cesium rubidium tin chloride (CsRbSnCl6) (F-43m, cubic) / DFT-PBE / formation energy from the elements -1.56 eV per atom
yttrium indium gallium nitride (Y3In3Ga2N8) (Cm, monoclinic) / DFT (LDA) / formation energy from the elements -0.83 eV per atom
lanthanum thorium iridium boride (LaThIr6B4) (P6/mmm, hexagonal) / DFT-PBEsol / formation energy from the elements -0.68 eV per atom
CdI2-type VTe2, nanosheet, 1 layer / rev-vdW-DF2 / formation energy from the elements -0.21 eV per atom
Mn2P2As3Br2Cl (Cm, monoclinic) / DFT-PBE (remark: doubtful: it includes the strain energy of another functional's geometry) / formation energy from the elements -0.21 eV per atom
W-Co-Ir compound W2CoIr3 (R-3m, rhombohedral) / DFT-PBEsol (remark: not the ground state) / formation energy from the elements 0.14 eV per atom
Cd4Te3Se (P-43m) / PBE+D3(BJ) / formation energy from the elements -0.39 eV per atom
InGaAl2Sb2As2 (Pm, monoclinic) / PET-OMat-S (machine-learned potential) / formation energy from the elements -0.22 eV per atom
Hf3Zr5C2N6 (Pm, monoclinic) / revTPSS (remark: doubtful: it includes the strain energy of another functional's geometry) / formation energy from the elements -1.69 eV per atom
titanium tantalum silicide (TiTaSi2) (P-6m2, hexagonal) / DFT-PBEsol / formation energy from the elements -0.45 eV per atom
AlGaP2 (Cm) / PET-MAD-S 1.6 (machine-learned potential) / formation energy from the elements -0.63 eV per atom
titanium chromium hydride (TiCrH) (Amm2, orthorhombic) / PET-OMat-S (machine-learned potential) / formation energy from the elements -0.07 eV per atom
hafnium palladium silicide (HfPdSi) (Pnma, orthorhombic) / DFT (LDA) (remark: doubtful: it includes the strain energy of another functional's geometry) / formation energy from the elements -1.04 eV per atom
reidite (ZrSiO4) (I4_1/a, tetragonal) / MACE-MPA-0 (machine-learned potential) / formation energy from the elements -3.20 eV per atom [expt.: ZrSiO4 (zircon, I41/amd): formation enthalpy = -2033.4 kJ/mol, or -3.5125 eV/atom]
yttrium scandium gallium nitride (Y2ScGaN4) (R3m, rhombohedral) / r2SCAN+rVV10 / formation energy from the elements -1.56 eV per atom
Hf3P2Se3 (P-62m, hexagonal) / PET-OMat-S (machine-learned potential) / formation energy from the elements -0.88 eV per atom
wurtzite GaN (P63mc) / DFT-PBE / formation energy from the elements -0.47 eV per atom [expt.: formation enthalpy = -160 kJ/mol]
tungsten ruthenium oxide (WRuO4) (Cmmm, orthorhombic) / DFT-PBEsol / formation energy from the elements -1.59 eV per atom
WHfSe4 (Cm), sheet, 1 layer / DFT (LDA) (remark: doubtful: it includes the strain energy of another functional's geometry) / formation energy from the elements -0.73 eV per atom
alpha-Ga2O3 / revPBE (remark: doubtful: it includes the strain energy of another functional's geometry) / formation energy from the elements -1.61 eV per atom [expt.: Ga2O3 (monoclinic beta, C2/m): formation enthalpy = -1090 kJ/mol]
Cs2HF (R-3m) / DFT-PBE (remark: doubtful: it includes the strain energy of another functional's geometry) / formation energy from the elements -1.40 eV per atom
Bi7SbTe12 (R3m, rhombohedral) / PBE+D3(BJ) / formation energy from the elements -0.22 eV per atom
yttrium chloride (YCl) (R-3m, rhombohedral) / rev-vdW-DF2 / formation energy from the elements -1.60 eV per atom
La8O4SeS7 (Pm, monoclinic) / SevenNet-l3i5 (machine-learned potential) / formation energy from the elements -2.68 eV per atom